DFT results

PBE+D3(BJ) run on niobium oxide (Nb2O5) [Pmmn] finished: E_f = -2.67 eV/atom; vs observed: Nb2O5 (phase not stated): formation enthalpy -463.2 kcal/mol (298 K)
DFT-PBE run on zinc-blende CdS, +3% biaxial (111) strain at constant perpendicular cell length finished: m_e* = 0.11 m₀; vs observed: unstrained CdS (phase not stated): electron mass 0.21 m_e (averaged effective mass)
PET-MAD-S 1.6 (machine-learned potential) run on Al3P2As [Imm2] finished: mean atomic volume = 21.3 Å³ per atom
DFT-r2SCAN run on sodium lithium iron oxide (Na3Li2FeO4) [Pmn2_1] finished: net magnetic moment μ = 0.50 Bohr magnetons per atom
DFT (LDA) run on BaLa2FeO6 [R-3] (remark: doubtful: it includes the strain energy of another functional's geometry) finished: E_f = -2.83 eV/atom
DFT-PBEsol run on praseodymium copper oxide (Pr2CuO4) [I4/mmm], -3% [100] uniaxial strain finished: near-E_F spin polarization = 96.00 %, max. atomic spin moment m_s = 1.688 μB, uniaxial stress (+ tensile, − compressive) = -6.444 GPa; vs observed: unstrained Pr2CuO4 (I4/mmm): ordered moment 0.4 μB (for Cu, neutron diffraction)
DFT-PBE run on vanadium niobium nitride (VNb2N3) [P-62m] finished: N(E) within ~0.4 eV of E_F = 0.301 states/eV per atom
DFT (LDA) run on M'-TaYO4 [P2/c], +2% (010) biaxial strain (remark: doubtful: the result may have an error that comes from the set-up or the analysis) finished: m_e* = 1.75 m₀
PET-OMat-S (machine-learned potential) run on half-Heusler YPdBi [F-43m] finished: mean atomic volume = 25.5 Å³ per atom
DFT (LDA) run on MgZnGe2O4 [Cm] finished: hole effective mass m_h* harmonically averaged over directions = 0.833 m₀
DFT-PBEsol run on tetragonal YLiO2 [I4_1/amd] (remark: doubtful) finished: hole effective mass m_h* harmonically averaged over directions = 0.905 m₀, shear modulus (VRH average) = 50.63 GPa, Young's modulus E in the Hill approximation = 131.0 GPa, C44 = 50.23 GPa, VRH Poisson's ratio = 0.294, polycrystalline longitudinal sound velocity = 6.402 km/s
PBE+D3(BJ) run on Mo4SSe7 [P3m1], +1.6% biaxial strain in the (0001) plane finished: hole effective mass m_h* harmonically averaged over directions = 0.916 m₀, energy relative to the unstrained structure = 6.583 meV/atom, ⟨σ_∥⟩ (tension positive) = 3.449 GPa
DFT-PBE run on LiRbSO4 [P6_3] (remark: doubtful) finished: hole effective mass m_h* harmonically averaged over directions = 3.690 m₀
DFT-HSE06 run on hafnium zirconium titanium oxide (HfZrTi2O8) [Pm], +2% [001] uniaxial strain finished: calculated smallest direct gap = 5.060 eV
DFT-r2SCAN run on HfVW intermetallic [Imma] finished: N(E) within ~0.2 eV of E_F = 1.258 states/eV per atom
rSCAN run on Ti2N2O [Cmc2_1] finished: mean atomic volume = 16.4 Å³ per atom